| Formula | Symmetry | Theory | Theoretical band gap [eV] | observed |
|---|---|---|---|---|
| NaMgSb | P4/nmm, No. 129 | HSE06 hybrid DFT | 1.58 | - |
| ZnO | Cmmm | r2SCAN meta-GGA | 1.03 | ZnO (hexagonal): band gap 3.3 eV (4 K, direct) |
| Mg2TaB4 | R-3m | r2SCAN meta-GGA | 0.00 | - |
| Sr3SnF2 | Cmcm, No. 63 | HSE06 hybrid DFT | 1.45 | - |
| α-Mg2C3 | - | HSE06 hybrid DFT | 2.42 | - |
| Li7Au2Ta15O44 | P1, No. 1 | r2SCANh | 2.10 | - |
| Rb3Al11O18 | C2/m, No. 12 | HSE06 hybrid DFT | 4.90 | - |
| Al2PBr3 | I-42d | HSE06 hybrid DFT | 3.88 | - |
| TiO(SO4) | Pnma, No. 62 | HSE06 hybrid DFT | 4.91 | - |
| Cu2RhSiTe4 | I-42m, No. 121 | HSE06 hybrid DFT | 0.30 | - |
| BiSI | P-3m1, No. 164 | HSE06 hybrid DFT | 2.07 | BiSI (Pnma): band gap 1.59 eV |
| SiTe2 | I4_1/a, No. 88 | HSE06 hybrid DFT | 1.89 | - |
| CuGaCOCl4 | P-1, No. 2 | HSE06 hybrid DFT | 5.11 | - |
| beta-Li3VO4 | - | DD-r2SCANH | 7.56 | optical gap 3.87 eV (single crystal, UV-visible transmission edge) |
| tetragonal Lu2Ge2O7 | - | B3LYP | 5.78 | - |
| CaMg2AsP | P21/c | HSE06 hybrid DFT | 2.00 | - |
| K8Tl3Ta2O6F9 | I4mm | DD-RSH-CAM with spin-orbit coupling | 4.73 | - |
| CuAu-I-type GaSb0.5As0.5 | - | HSE06 hybrid DFT | 0.66 | GaSb0.5As0.5 (alloy, F-43m): band gap 0.81 eV |
| NiTiO3 | C2/m, No. 12 | r2SCAN meta-GGA | 2.15 | - |
| Ti2GeO6 | P321, No. 150 | HSE06 hybrid DFT | 3.97 | - |
| ordered LiSrSb0.75As0.25 | Pm, No. 6 | DD-RSH-CAM with spin-orbit coupling | 1.26 | - |
| Sr7Ag7CuHg(AsO4)8 | P1, No. 1 | r2SCANh | 1.62 | - |
| ordered Cs5.5Na0.5MgGe8 | P2_1, No. 4 | HSE06 hybrid DFT | 1.94 | - |
| HfNb5S8 | Pm | r2SCAN meta-GGA | 0.00 | - |
| CsCu2NbSe4 | Ama2 | HSE06 hybrid DFT | 2.48 | - |
| InPSe2S2 | P2_1, No. 4 | HSE06+D3 | 2.75 | - |
| S6O17 | P1 | r2SCAN meta-GGA | 3.97 | - |
| Cs3HfIBr6 | P4/mbm, No. 127 | HSE06 hybrid DFT | 3.86 | - |
| Rb4SrLa2HfO8 | Cmce, No. 64 | HSE06 hybrid DFT | 4.69 | - |
| ZnBeSe2 | Pmc2_1, No. 26 | r2SCAN meta-GGA | 2.81 | - |
| MgSO4 | I-4, No. 82 | r2SCAN meta-GGA | 6.38 | - |
| brookite TiO2 | - | HSE06 hybrid DFT | 3.87 | band gap 3.2 eV (brookite, approximate) |